Crystal	Symmetry	System	Functional	Remark	Result	experiment
rhombohedral ordered Ga₁.₅Al₀.₅O₃	R3, rhombohedral	(0001) plane strained biaxially by -0.8%	DFT-PBEsol	-	conduction-band effective mass 0.28 m0	-
orthorhombic SnGe₂O₆	C222, orthorhombic	-	mBJ	doubtful	reciprocal of the direction-averaged inverse hole effective mass 5.385 m0	-
trigonal In₃GaTeSe₃	P3m1, trigonal	-	PBEsol+D3(BJ)	doubtful: the gap is so narrow that the bands may be inverted	conduction-band effective mass 0.06 m0	-
cubic SrNdZnTaO₆	F4̄3m, cubic	-	MACE-MPA-0 (machine-learned potential)	not the ground state	atomic volume 13.0 A^3/atom	-
Te-I	-	-	DFT-r2SCAN	-	atomic volume 36.0 A^3/atom	volume = 33.77 Å³/atom (diffraction)
orthorhombic In₃Tl₂AlSb₆	C222, orthorhombic	-	DFT-r2SCAN	-	density 5.995 g/cm³; mean NN distance 2.785 Å; lattice parameter along the a axis 6.534 Å; lattice constant b 19.62 Å; lattice constant c 6.530 Å; average of the 4 shortest interatomic distances from the Tl site 2.886 Å	-
monoclinic ordered SnS₀.₂₅Se₁.₇₅	C2, monoclinic	-	DFT-r2SCAN	-	computed lowest direct band-gap energy E_dir 1.755 eV	-
tetragonal MgTaOs₂C₄	P4mm, tetragonal	-	PET-OMAD-S (machine-learned potential)	-	lowest Γ-point phonon frequency excluding acoustic modes (imaginary reported as negative) -25.34 cm^-1	-
In2YAlN4	Ama2	-	DFT-PBEsol	doubtful: it relaxed to a cell whose proportions differ from the given one's by over 8%	reciprocal of the direction-averaged inverse hole effective mass 3.369 m0; E − E(I4̄ ordering) 10.45 meV atom⁻¹	-
orthorhombic ZrGe₂O₆	C222, orthorhombic	-	rigid-ion Morse (force field)	-	atomic volume 20.2 A^3/atom	-
monoclinic BiSb₃Se₂Te₄	Cm, monoclinic	(001) plane strained biaxially by +1.6%	MACE-MPA-0 (machine-learned potential)	-	E(ε) − E(0) 1.613 meV atom⁻¹; mean in-plane stress σ∥ (positive = tensile) 0.463 GPa	-
monoclinic Sn₂Ge₃S₂Te₃	Cm, monoclinic	-2.4% uniaxial strain parallel to [010]	DFT-r2SCAN	-	E(ε) − E(0) 2.794 meV atom⁻¹; σ (uniaxial, tension positive) -1.319 GPa	-
rhombohedral PdPtNi₂	R3̄m, rhombohedral	-	DFT-PBE	-	ωp ∥ c 5.773 eV; bulk resistivity × MFP, directional mean 5.558 10⁻¹⁶ Ω m²; resistivity–mean free path product in the basal plane 5.305 10⁻¹⁶ Ω m²; product of resistivity and electron mean free path along the c direction 6.145 10⁻¹⁶ Ω m²	-
tetragonal PtCu₃Al₄	P4/mmm, tetragonal	-	DFT-PBEsol	-	electronic density of states near the Fermi level (within about 0.2 eV) 0.260 states/eV per atom	-
monoclinic TiSi₃O₈	C2, monoclinic	-	MACE-MPA-0 (machine-learned potential)	-	formation energy per atom -3.00 eV atom⁻¹	-
monoclinic ordered Zr₀.₂₅Hf₀.₇₅O₂	P2/m, monoclinic	-	DFT-HSE06	-	computed lowest direct band-gap energy E_dir 5.533 eV	-
HfSnSe₄	-	nanosheet, strained +1% along both in-plane axes	DFT-PBEsol	-	mean NN distance 2.683 Å; thickness between the outermost atoms 3.149 Å; minimum first-shell coordination distance d_min of Hf 2.669 Å; d_max from Hf to its first coordination shell 2.693 Å	-
GeSb2Se2Te2	-	sheet	DFT-HSE06	-	computed lowest direct band-gap energy E_dir 1.055 eV	-
tetragonal Hf₂ZrSnO₈	I4̄2m, tetragonal	-	SevenNet-0+D3(BJ) (machine-learned potential)	-	formation energy per atom -3.08 eV atom⁻¹	-
orthorhombic Y₃CoO₆	Cmc2₁, orthorhombic	-	PBE+U	-	magnetization M 0.40 Bohr magnetons per atom	-
BiTaSe4	-	sheet, -0.5% uniaxial strain in its plane, at right angles to a shortest lattice vector	MS2	-	vacuum work function 5.63 eV	-
orthorhombic SrCo₂CO	Fmmm, orthorhombic	-	DFT-PBE	-	electronic density of states near the Fermi level (within about 0.2 eV) 0.455 states/eV per atom; DOS spin polarization near EF -2.39 %; largest local magnetic moment (spin contribution) 0.133 Bohr magnetons	-
fcc Fe	-	-	MACE-MPA-0 (machine-learned potential)	not the ground state	atomic volume 10.3 A^3/atom	volume = 11.89 Å³/atom (diffraction)
rhombohedral LuFe₂O₄	R3̄m, rhombohedral	FM	DFT-PBE	-	magnetization M 1.29 Bohr magnetons per atom	LuFe2O4 (charge-ordered layered rhombohedral-derived, R-3m): saturation moment per atom = 0.4143 μB (magnetisation)